| compound | space group | system | theory | remark | result | expt. |
|---|---|---|---|---|---|---|
| β-NbPt$_{3}$ | - | - | revPBE+D3 | - | formation enthalpy -0.69 eV/atom | - |
| NaCl-type lithium hydride | - | - | PBE0 | - | ε$_{inf}$ 3.94 | electronic permittivity 3.61 |
| NiO | Fm-3m | on the r2SCAN+U structure | r²SCANh | - | theoretical smallest direct band-gap energy E$_{g}$,dir 4.37 eV | NiO (R-3m): band gap 4.0 eV (powder, O K-edge x-ray emission and absorption) |
| KV2O4(IO3)3 | Ima2 | - | HSE06 | - | cell volume per atom 15.5 Å3/atom | volume 15.30 Å³/atom (293 K, diffraction) |
| cubic Tm$_{2}$CdS$_{4}$ | Fd$\bar{3}$m, cubic | - | PBE0 | 4f levels left out | theoretical electronic band gap 2.82 eV | optical gap 2.4 eV (spinel, approximate, optical absorption) |
| hexagonal Mo$_{5}$Ge$_{3}$ | P6$_{3}$/mcm, hexagonal | - | r²SCAN+D3 | - | spin contribution to the Mo magnetic moment 0.06 μ_B | - |
| rock-salt burnt lime | - | - | PBE | - | cell volume per atom 14.1 Å3/atom | volume 13.92 Å³/atom (300 K, diffraction) |
| hexagonal Sc$_{5}$Pb$_{3}$ | P6$_{3}$/mcm, hexagonal | - | RPBE | - | formation enthalpy -0.44 eV/atom | formation enthalpy -490 kJ/mol (give or take 0.03, by direct synthesis calorimetry) |